First-principles data

At the r²SCAN+rVV10 level, rhombohedral Sc2AsTe (No. 166) shows an atomic volume of 22.7 Å^3/atom.
According to r²SCAN+rVV10, orthorhombic ScTeSe (No. 63) has a B_0 of 50 GPa.
When ZnRh2O4 (Fd-3m) is measured, the volume is 11.12 Å³/atom (diffraction). At the r²SCAN level, ZnRh2O4 spinel shows an atomic volume of 11.1 Å^3/atom.
At the r²SCAN level, orthorhombic SrPbGeO4(010) surface (No. 19) shows an ionization potential of 6.19 eV.
According to r²SCAN, Ga7Te10 (R32) (remark: without LO-TO splitting) has a highest optical phonon frequency at Γ of 248 cm^-1.
At the r²SCAN level, rhombohedral Hf3Co8Ga(10-11) surface (No. 160) shows an E_surf of 2.33 J/m2.
At the r²SCAN+rVV10 level, tetragonal RbLiZnO2 (No. 119) shows a largest eigenvalue of κ_lat (r2SCAN, phonon BTE, T = 300 K) of 5.72 W/m·K and a phonon thermal conductivity at 50 nm grain size normalized to the bulk value (r2SCAN with dispersion, 300 K) of 77.6 %.
According to r²SCAN, cubic Ba6ThO8 (No. 225) has a largest eigenvalue of κ_lat (r2SCAN, phonon BTE, T = 300 K) of 1.61 W/m·K.
At the r²SCAN level, cubic AuSb(110) surface (No. 225) shows an electron work function of 4.66 eV.
According to at 0 K, r²SCAN+rVV10, hexagonal KZn(CO3)F (No. 188) has a largest component of the clamped Pockels tensor of 0.98 pm/V, a max. n³r^S of 4.1 pm/V and a n³r^S/ε in the optimum orientation (ε ∥ applied field) of 0.66 pm/V.
At the r²SCAN's bands fitted to HSE06's (without spin-orbit coupling) level, orthorhombic ordered Hg0.25Zn0.75Se (No. 31) (temperature: 600, bands: hse06, carriers: holes, doping: 19) shows a HSE06 bandgap used in the calculation of 1.71 eV.
According to r²SCAN, cubic SrMnO3 has a modulus of rigidity (G) of 127 GPa and an elastic modulus of 313 GPa.
According to r²SCAN, tetragonal Ca2LaAgF8 (No. 139) has a magnetization M of 0.00 Bohr magnetons per atom.
At the HSE level, wurtz-stannite Li2CdGeO4 shows a formation energy per atom of -1.83 eV/atom.
According to r²SCAN+U, BaSrFe4O8 (P-31m) (remark: without scattering by spins) has an a-axis lattice thermal conductivity κ_lat at 300 K (r2SCAN+U, phonon BTE) of 1.68 W/m·K, a lattice contribution to the thermal conductivity along b at 300 K (Peierls–Boltzmann equation, r2SCAN with a Hubbard U correction) of 1.68 W/m·K, a c-axis lattice thermal conductivity at 300 K from the Boltzmann transport equation with r2SCAN+U of 1.43 W/m·K, a r2SCAN+U Boltzmann-transport lattice thermal conductivity κ_l along the highest-κ direction at 300 K of 1.68 W/m·K and a directionally averaged isotopically pure lattice thermal conductivity κ_lat at 300 K from the Boltzmann transport equation with r²SCAN+U of 1.60 W/m·K.
According to r²SCAN, LiCaBi (Pnma) has a formation energy per atom of -0.97 eV/atom.
According to AMSET without the carriers' screening of phonons (r²SCAN's bands fitted to HSE06's, with spin-orbit coupling), monoclinic LaVO4 (No. 14) (temperature: 900, bands: hse06, carriers: electrons, doping: 19) has an AMSET-calculated electron mobility μ_e at 900 K of 0.0 cm²/Vs, an electron mobility μ_e at 900 K along the second-highest-mobility axis (AMSET) of 0.0 cm²/Vs, a relative contribution of polar optical phonons to electron scattering in the pure crystal at 900 K of 96 %, a Fröhlich scattering rate for electrons in the pristine material at 900 K of 1640.3 per ps, an AMSET carrier mobility at an n-type doping level of 10¹⁹ cm⁻³ and T = 900 K of 0.0 cm²/Vs and an electrical conductivity σ calculated with AMSET for 10¹⁹ cm⁻³ electron doping at 900 K of 0.00 S/cm.
Experiment gives Fe2MnSi (Fm-3m) a saturation moment per atom of 0.44 μB (L21, spontaneous magnetisation at 4.2 or 5 K). According to r²SCAN, full-Heusler Fe2MnSi has a magnetization M of 0.00 Bohr magnetons per atom.
At the HSE level, cubic ZrAuIn (No. 216) shows a theoretical E_gap of 0.69 eV.
Experiment gives Ga0.5In0.5As (alloy, F-43m) a band gap of 0.81 eV. According to HSEsol, CuPt-ordered InGaAs2 (R3m) has a theoretical E_gap of 0.49 eV.
At the r²SCAN level, cubic Cu6MnNbSe8 (No. 216) shows a maximum local magnetic moment of 2.91 μB, a J_s of 0.00 T and a lowest energy among non-FM spin configurations, referenced to FM of -29 meV per magnetic atom.
According to AMSET (on r²SCAN's bands), perovskite SrCeO3 has a photodiode electron mobility μ_n of 0.3 cm²/Vs and a photodiode hole mobility μ_h of 3.7 cm²/Vs.
According to HSE, monoclinic ordered Hg0.4Cd0.4Zn0.2Se (No. 5) has a theoretical minimum direct band gap of 0.93 eV and a theoretical band gap including spin-orbit coupling of 0.82 eV.
According to r²SCAN, trigonal TaCo3Ga2 (No. 164) has a theoretical E_gap of 0.00 eV.
At the r²SCAN, of the electrons alone, at long wavelengths level, monoclinic CsAsF4 (No. 4) shows an index of refraction (n) of 1.468 and a birefringence of 0.063.
According to r²SCAN, trigonal TlTiSbO6 (No. 149) has a modulus of rigidity (G) of 58 GPa and an elastic modulus of 153 GPa.
According to AMSET without the carriers' screening of phonons (r²SCAN's bands fitted to HSE06's, with spin-orbit coupling), monoclinic Bi4CdSe7 (No. 11) (temperature: 900, bands: hse06, carriers: electrons, doping: 19) has an n-type Seebeck coefficient S (10¹⁹ cm⁻³, 900 K, AMSET) of -285 μV K⁻¹, an AMSET power factor at 900 K and optimal electron doping of 5.0 μW/(cm K²), a maximum n-type power factor along the best axis at 900 K (AMSET) of 11.4 μW/(cm K²), a best-to-worst-axis S²σ ratio at 900 K from AMSET, at the electron concentration that maximizes the best-axis S²σ of 23.0 and a peak n-type ZT at 900 K with an assumed lattice thermal conductivity of 0.37.
According to r²SCAN, from the optical spectrum, Pd2HfIn (Fm-3m) has a conduction-electron plasma energy of 4.59 eV.
At the Boltzmann equation in r²SCAN level, monoclinic Al10Si2O19 (No. 6) shows a coherence fraction κ_C/(κ_P + κ_C) at 300 K from r2SCAN BTE calculations of 3.73 %, a ratio of largest to smallest principal lattice thermal conductivity at 300 K from the phonon Boltzmann equation at the r²SCAN level of 5.14, a lowest principal lattice thermal conductivity at 300 K from the phonon Boltzmann equation with r2SCAN force constants of 6.90 W/m·K, a mean ratio of phonon line width to phonon frequency at 300 K (DFT-BTE, r2SCAN) of 0.84 % and a κ_l,avg at T = 300 K (r²SCAN) of 16.88 W/m·K.
At the r²SCAN level, Li4Ca3Ge2N6 (C2/m) shows a ρ_calc of 3.53 g cm⁻³, an energy above the convex hull of competing phases of -4 meV atom⁻¹ and an E_coh of 4.07 eV/atom.
According to r²SCAN+rVV10, tetragonal AgIn2AsSe2 (No. 119) has a ρ_calc of 5.68 g cm⁻³, an energy above the convex hull of competing phases of 15 meV atom⁻¹ and an E_coh of 3.26 eV/atom.
In experiments on Sm3TiSb5 (P63/mcm), the volume is 25.49 Å³/atom (295 K, diffraction). At the r²SCAN level, hexagonal Sm3TiSb5 (No. 193) shows an atomic volume of 26.2 Å^3/atom.